First-principles data

| Formula | Space group | Method | Result | lab value |
|---|---|---|---|---|
| rhombohedral NaSe2Sm | R-3m | PBEsol | magnetization M 1.25 μ_B/atom | - |
| tetragonal P | P4_2/mnm | SCAN+rVV10 | volume 18.6 A^3/atom | P (Cmce): volume 19.03 Å³/atom (293 K, diffraction) |
| trigonal Mo4Nb3Ru2 | P-3m1 | PBEsol | bulk modulus 254 GPa | - |
| hexagonal C2PSiTa4 | P-6m2 | r2SCAN | volume 13.6 A^3/atom | - |
| trigonal ordered Sn0.2Si0.8C | P3m1 | HSE06 | calculated band-gap energy 1.54 eV | - |
| rhombohedral F6PdSr | R-3 | HSE06 | elastic constant C33 33.15 GPa; elastic constant C44 20.93 GPa; ν_VRH 0.077; aggregate compressional wave velocity VP 2.440 km s⁻¹; isotropic aggregate VS 1.652 km s⁻¹; Debye temperature from elastic wave velocities 209.9 K | - |
| tetragonal Ag2MgSe4Sn | I-42m | PBEsol | volume 26.7 A^3/atom | - |
| orthorhombic AgRh5 | Cmmm | HSEsol | calculated band-gap energy 0.00 eV | - |